Computed values

In experiments on ZrS2 (P-3m1), the ionisation energy is 6.9 eV (single crystal, (001) face, photoemission threshold).
Q: What does GGA-PBEsol give for the (001) surface of ZrS2 in P21/c (6.2 Å film)?
A: The ionization energy is 6.41 eV.

Experimentally, undoped In0.5Ga0.25Al0.25P (alloy, F-43m) has a band gap of 2.25 eV (disordered alloy, at direct-indirect crossover composition).
Task: estimate the r²SCAN result for neutral Ga on the In site (Ga_In) (site 2 of 2) in ordered In0.5Ga0.25Al0.25P in R3m, No. 160 (32-atom supercell).
Answer: computed widest gap near the Fermi level 1.267 eV and computed gap between filled and empty levels 1.267 eV

Experiment gives the (110) surface of AlNi (Pm-3m) a work function of 4.8 eV (single crystal, (110) face).
Task: estimate the GGA-PBE result for B2 AlNi(110) surface (t_film = 6.1 Å).
Answer: work function 4.73 eV

Task: estimate the PBE+D3(BJ) result for a sheet of CrBr2 in C2/m (4 layers) (remark: not the ground state).
Answer: cleavage energy 0.26 J/m2

Task: estimate the PET-MAD-S 1.6 (machine-learned potential) result for Si substituting for P in InAlPSb in R3m (1 in 7).
Answer: substitution energy 1.43 eV

Measurements on bulk C (diamond, Fd-3m) find a band gap of 5.33 eV (298 K).
Task: estimate the HSE06@PBE result for the (111) surface of diamond (C) (film thickness: 18.6 Å, termination: H).
Answer: computed band gap 3.26 eV

Task: estimate the HSE result for Cu2InO4Sc(11-20) surface in P-3m1, No. 164 (t_film = 6.5 Å).
Answer: electron affinity 3.30 eV

Q: What does DFT-LDA give for HfMoN2(11-20) surface in P-6m2, No. 187 (t_film = 10.8 Å)?
A: The work function is 3.51 eV.

Q: What does DFT-LDA give for BiGa2In2P3(010) surface in Cm, No. 8 (t_film = 4.1 Å)?
A: The electron affinity is 3.84 eV.

Task: estimate the GGA-PBEsol result for fcc Ru(111) surface (t_film = 15.2 Å).
Answer: density of states within about 0.2 eV of the Fermi level 1.218 states/eV per atom

Task: estimate the PET-MAD-S 1.6+D3(BJ) (machine-learned potential) result for ordered Ga0.5Al0.5Te in P3m1, No. 156.
Answer: bulk modulus 24 GPa

Task: estimate the GGA-PBEsol result for neutral Nb on the Sb site (Nb_Sb) in Li2NbO6Sb in R-3, No. 148 (40-atom supercell).
Answer: mean outward shift of the defect site's first shell of neighbours -0.012 Å and largest shift of a host atom 0.033 Å

Q: What does GGA-PBE give for Ga on the Si site (Ga_Si) (site 2 of 3) in ordered PtGe0.25Si0.75 in Pm, No. 6 (1 out of 12)?
A: The density of states within about 0.4 eV of the Fermi level is 0.246 states/eV per atom.

Task: estimate the PET-OMat-S (machine-learned potential) result for Ge6Si5Sn in P3m1, No. 156.
Answer: energy of formation 0.06 eV/atom

Q: What does MACE-MPA-0 (machine-learned potential) give for a neutral Al vacancy defect (Vac_Al) (4-fold site) in sillimanite (Al2O5Si) in Pnma, No. 62 (32 atoms per supercell, pure elements as reference)?
A: The defect formation energy is 12.68 eV.

Q: What does GGA-PBE give for a neutral C interstitial defect (C_i) in Cu (27-atom supercell)?
A: The density of states within about 0.4 eV of the Fermi level is 0.311 states/eV per atom.